HISS predicts that rhombohedral Ca3Mg8La (R3m) has a DOS within ~0.4 eV of EF of 0.576 states/eV per atom.
HSE06 gives cubic aluminum vanadate (Fd-3m) a V/N of 10.9 A^3/atom.
HSE06 predicts that the (0 1 0) facet of orthorhombic HfAu5 (Cmmm) (18.1-Å-thick slab) (remark: doubtful: it includes the strain energy of another functional's geometry) has a surface energy of 0.97 J m-2.
r²SCAN+rVV10 gives the P_{Se} defect (site 2 of 3) in triclinic Pt5Se6Te4 (P-1) (site fraction 1/12) a DOS within ~0.4 eV of EF of 0.294 states/eV per atom.
HSE06 predicts that the (1 1 0) facet of orthorhombic Sr2MgBi2 (Cmc21) (18.8-Å-thick slab) has a surface energy of 0.73 J m-2.
MS-B86bl predicts that the (100) surface of TiIrAl2 (I-4m2) (11.7 Å film) (remark: doubtful: it includes the strain energy of another functional's geometry) has a surface energy of 1.90 J m-2.
GGA-PBEsol predicts that orthorhombic LaAuS2 (Pmma) has a lowest zone-center optical phonon frequency (negative if imaginary) of 25.90 1/cm.
GGA-PBEsol predicts that the Rh_{Ag}^{0} defect in tetragonal Rh2AgSe4 (I41/amd) (relative to the pure elements, supercell of 28 atoms) has a formation energy E_f of 0.01 eV.
SevenNet-l3i5 (machine-learned potential) predicts that the Co_{In} defect in tetragonal silver indium selenide (site fraction 1/8) has an energy of substitution of 1.77 eV.
LDA predicts that orthorhombic NbW3S2Se6 (Imm2) has a DOS within ~0.4 eV of EF of 0.347 states/eV per atom.
HSE06 predicts that the Sb_{V} defect in monoclinic lutetium orthovanadate (C2/c) (site fraction 1/4) has a calculated largest Eg near the Fermi energy of 4.499 eV and a calculated occupied-unoccupied gap of 4.499 eV. Experiment gives LuVO4 (I41/amd) an optical gap of 3.76 eV (at an unstated temperature, by optical absorption, on a single crystal).
Stillinger-Weber (force field) predicts that monoclinic Cd2HgZn2S5 (Cm) has a K0 of 71 GPa.
r²SCAN+SOC gives the Ba_{Lu} defect in trigonal lutetium trihydride (P-3c1) (site fraction 1/6) a calculated largest Eg near the Fermi energy of 0.364 eV and a calculated occupied-unoccupied gap of 0.000 eV.
GGA-PBEsol gives the (1 1 0) facet of Heusler ErCu2In (4.6-Å-thick slab) a magnetic moment per atom of 0.61 μB/atom.
HISS gives cubic ScHfRhCo (F-43m) a DOS within ~0.4 eV of EF of 0.279 states/eV per atom, a spin polarization near the Fermi level of 66.67 % and a largest single-site spin moment (m_max) of 1.727 μB.
r²SCAN predicts that tetragonal CaIr2Ge2 (I4/mmm) has a DOS within ~0.4 eV of EF of 0.277 states/eV per atom.
MVS predicts that the (1 1 1) facet of cubic tellurium (Pm-3m) (10.9-Å-thick slab) has a CBM depth below vacuum of 5.43 eV. In experiments on Te (P3121), the electron affinity is 4.6 eV.
SCAN+rVV10 gives the (010) surface of CaMg2S3 (Immm) (8.1 Å film) a calculated smallest direct gap of 3.734 eV.
r²SCAN+D3(BJ) gives Sb substituting for Sn (next to 6 S) in Sn2S3Se (P3m1) (1 in 8) a lattice constant a of 3.711 Å, a lattice parameter c of 12.02 Å, an average of the 6 shortest interatomic distances from the doping site of 2.637 Å and an atomic volume change ΔΩ/Ω0 of 0.266 %.
PET-OMat-S (machine-learned potential) predicts that SrAu2ZnGa (I-4m2) has a heat of formation of -0.56 eV per atom.
HSE06 predicts that the Fe_{Ge} defect in scheelite zirconium germanate (site fraction 1/8) (remark: doubtful: it includes the strain energy of another functional's geometry) has an energy of substitution of 2.17 eV.
vdW-DF2 gives the V_{In}^{0} defect in trigonal Cu3In2 (P-3m1) (supercell of 45 atoms, under copper-rich conditions) (remark: doubtful: it includes the strain energy of another functional's geometry) a formation energy E_f of -0.22 eV.
MS0 predicts that the (1 1 0) facet of orthorhombic UAu2Al2 (Cmme) (4.3-Å-thick slab) (remark: not the ground state) has a magnetic moment per atom of 0.69 μB/atom.
r²SCAN predicts that the (1 1 0) facet of tetragonal WMoGe2Si2 (P4/mmm) (4.6-Å-thick slab) has a DOS within ~0.2 eV of EF of 0.755 states/eV per atom.
HSE06@PBE predicts that the (0 0 1) facet of orthorhombic MgInBr3 (Pnma) (7.6-Å-thick slab) has a calculated energy gap of 3.86 eV.
optB88-vdW predicts that Nb2W2S5Se3 (P1) has a DOS within ~0.4 eV of EF of 0.393 states/eV per atom.
mTASK gives cubic AuCu4In (F-43m) a DOS within ~0.4 eV of EF of 0.299 states/eV per atom.
r²SCAN predicts that the Hg_{Au} defect in cubic AuNiSb (F-43m) (site fraction 1/8) (remark: doubtful) has an energy of substitution of 0.27 eV.
BEEF-vdW gives Mn substituting for Mg in MgZr6Al (P4/mmm) (1 in 4) (remark: doubtful) a total spin magnetic moment of the cell of 3.865 μB.
PET-OMat-S (machine-learned potential) gives the V_{Sc}^{0} defect (site 1 of 2) in tetragonal Sc3HfPt12 (P4/mmm) (relative to the pure elements, supercell of 32 atoms) a formation energy E_f of 5.12 eV.
PBEsol+DMFT predicts that Ti3C2N (Immm) has a max. long-lived d moment (PM state) of 0.037 μB, a largest instantaneous d-electron local moment of 1.478 μB and a mass enhancement factor of 1.095.
optPBE-vdW predicts that the Si_{Sn}^{0} defect (site 1 of 3) in triclinic Sn3Ge9Si2 (P1) (relative to the pure elements, supercell of 28 atoms) (remark: doubtful: it includes the strain energy of another functional's geometry) has a formation energy E_f of -0.24 eV.